Computed values

Ti$_{5}$Co$_{6}$Ta in Cmmm, at p = 20 GPa
functional: DFT (r2SCAN)
calculated E$_{g}$: 0.00 eV

ZnMg$_{5}$STe$_{5}$ in P3m1
functional: hybrid DFT (HSE06)
calculated E$_{g}$: 2.41 eV

In5Ga3Se8 in P3m1
functional: HSE06@PBE
calculated E$_{g}$: 1.10 eV

InNaSe$_{2}$ in R$\bar{3}$m
functional: HSE06@PBE
calculated E$_{g}$: 1.79 eV

Ag$_{3}$NiBa$_{2}$Si$_{2}$ in P3m1, at p = 2 GPa
functional: DFT (PBEsol)
calculated E$_{g}$: 0.00 eV

Pb$_{2}$KF$_{5}$ in I4/mmm
functional: rev-vdW-DF2
calculated E$_{g}$: 3.93 eV

ordered Hf$_{0.5}$Ti$_{0.5}$Cr$_{2}$ in Pmma, -4.5% strain applied along the [100] axis
functional: vdW-DF3-opt2
calculated E$_{g}$: 0.00 eV

Ga$_{2}$ZnY$_{3}$ in I4/mmm
functional: hybrid DFT (HSE06)
calculated E$_{g}$: 0.00 eV

Ag$_{3}$PdLa$_{4}$ in Pmm2, ε$_{biax}$ = +1.5% in the (001) plane, all other strains zero
functional: hybrid DFT (HSE06)
calculated E$_{g}$: 0.00 eV

ordered Ba$_{0.25}$Sr$_{0.75}$O in Pm$\bar{3}$m
functional: DFT (PBEsol)
calculated E$_{g}$: 2.32 eV

Ba2IrO6 in Fm-3m
functional: HISS
calculated E$_{g}$: 0.00 eV

C40 WSi$_{2}$, -1.6% strain applied along the [1$\bar{1}$00] axis
functional: DFT (PBEsol)
remark: doubtful: the gap is so narrow that the bands may be crossed or inverted
calculated E$_{g}$: 0.03 eV
measured: WSi2 (hexagonal, P6222): band gap 0.4 eV (film, thermal gap from intrinsic region above 800 K, metastable phase, sheet resistivity vs temperature)

CuAu-ordered CuInS2 in P-4m2, +0.8% biaxial strain in the (001) plane
functional: hybrid DFT (HSE06)
calculated E$_{g}$: 1.19 eV
measured: unstrained CuInS2 (chalcopyrite, I-42d): band gap 1.55 eV (single crystal, 4.2 K, photoluminescence)

GeBiSe3 in R-3, on the lattice of SiBiSe3
functional: GW (G0W0@HSE06)
calculated E$_{g}$: 1.37 eV

K$_{4}$Na$_{2}$SbBi in P$\bar{6}$m2, -3.6% strain applied along the [1$\bar{1}$00] axis
functional: GW (G0W0@HSE06)
calculated E$_{g}$: 0.85 eV

Bi$_{4}$Hg$_{5}$Sr in P$\bar{3}$m1
functional: vdW-DF-cx
calculated E$_{g}$: 0.00 eV

SnPbSe$_{2}$ in Amm2
functional: hybrid DFT (HSE06)
calculated E$_{g}$: 0.83 eV

Li$_{2}$RbCsGeO$_{4}$ in P$\bar{1}$, fixed CsRbLi$_{2}$SiO$_{4}$ cell
functional: DFT (PBEsol)
calculated E$_{g}$: 3.99 eV

Hg$_{2}$Cd$_{3}$SSe$_{4}$ in R3m, +2% strain applied along the [0001] axis
functional: DFT (PBEsol)
calculated E$_{g}$: 0.00 eV

Ni$_{6}$CoW in P4/mmm
functional: DFT (r2SCAN)
calculated E$_{g}$: 0.00 eV

GaAlCu$_{6}$Sr$_{4}$ in Fmm2
functional: DFT (r2SCAN)
calculated E$_{g}$: 0.00 eV

beta-V$_{2}$Zn$_{2}$O$_{7}$ in C2/m, +1.8% [010]/[100] shear strain
functional: DD-RSH-CAM
calculated E$_{g}$: 5.34 eV

SnAlNi in F$\bar{4}$3m
functional: mBEEF
calculated E$_{g}$: 0.00 eV

ZnAlCo$_{4}$Fe$_{2}$ in P4/nmm
functional: PBEsol+DMFT
calculated E$_{g}$: 0.00 eV

AuCu3-type Sn$_{3}$U
functional: hybrid DFT (HSE06)
remark: not the ground state
calculated E$_{g}$: 0.00 eV
measured: band gap 0 eV (a metal, no gap)

InV$_{3}$ in P4/mmm, fixed Nb$_{3}$In cell
functional: hybrid DFT (HSE06)
calculated E$_{g}$: 0.00 eV
measured: unstrained InV3 (A15, Pm-3n): band gap 0 eV (a metal, no gap)

Ce2Ir3PdSi4 in P-4m2, at 2.5 GPa
functional: HSE12
calculated E$_{g}$: 0.00 eV

ZrAu4 in I4/m, +1% biaxial strain in the (001) plane
functional: hybrid DFT (HSE06)
calculated E$_{g}$: 0.00 eV

rock salt BaS in Fm$\bar{3}$m, ε$_{biax}$ = +2.4% in the (111) plane, all other strains zero
functional: DFT-LDA
calculated E$_{g}$: 1.90 eV
measured: unstrained BaS (Fm-3m): band gap 3.88 eV

Co$_{2}$RuMgC in P4/mmm, (001) biaxial strain, ε = -1.5%
functional: PBEsol+DMFT
calculated E$_{g}$: 0.00 eV

Co$_{6}$Hf$_{4}$CdMg$_{3}$ in Pm
functional: vdW-DF2
calculated E$_{g}$: 0.00 eV

C8H6Se2 in P21/c
functional: PBE0
calculated E$_{g}$: 3.82 eV